Formation energy: theory against experiment

LuCu5 (F-43m). Calculations give -0.191 eV/atom with LDA+SOC, -0.18 eV/atom with r²SCAN-L, -0.17 eV/atom with HSE06, -0.191 eV/atom with r²SCAN+SOC, -0.184 eV/atom with PBEsol, -0.18 eV/atom with PET-MAD-S 1.6 (machine-learned potential) and -0.186 eV/atom with r²SCAN. In the lab it is -112.8 kJ/mol, or -0.1948 eV/atom (formation enthalpy, powder, direct synthesis calorimetry) and -113 kJ/mol, or -0.195 eV per atom (formation enthalpy, give or take 0.02, by direct synthesis calorimetry).

wadsleyite (Mg2SiO4) (Imma). Calculations give -2.856 eV/atom with PBEsol, -2.915 eV/atom with MACE-MPA-0 (machine-learned potential), -2.886 eV/atom with HSE06, -3.094 eV/atom with r²SCAN+D3(BJ), -3.041 eV/atom with r²SCAN, -3.095 eV/atom with r²SCAN+rVV10, -2.766 eV/atom with SevenNet-l3i5 (machine-learned potential) and -3.12 eV/atom with the RPA on formation and cohesion (on r²SCAN's orbitals). Experiment gives -2142 kJ/mol, or -3.1715 eV/atom (formation enthalpy, β, 298 K) and -2139 kJ/mol, or -3.1676 eV/atom (formation enthalpy, wadsleyite, 298 K).

Cs2GeCl6 (Fm-3m). Calculations give -1.685 eV/atom with LDA, -1.651 eV/atom with r²SCAN, -1.479 eV/atom with PBE, -1.62 eV/atom with vdW-DF-cx, -1.677 eV/atom with PET-MAD-S 1.6 (machine-learned potential), -1.548 eV/atom with MACE-MPA-0 (machine-learned potential), -1.509 eV/atom with PBEsol and -1.665 eV/atom with r²SCANh. In the lab it is -1451 kJ/mol, or -1.671 eV/atom (formation enthalpy, single crystal, 298 K).

CeBr3 (P63/m). Calculations give -2.204 eV/atom with r²SCAN and -2.246 eV/atom with r²SCAN+U. Measurements give -891.4 kJ/mol, or -2.31 eV/atom (formation enthalpy, 298 K).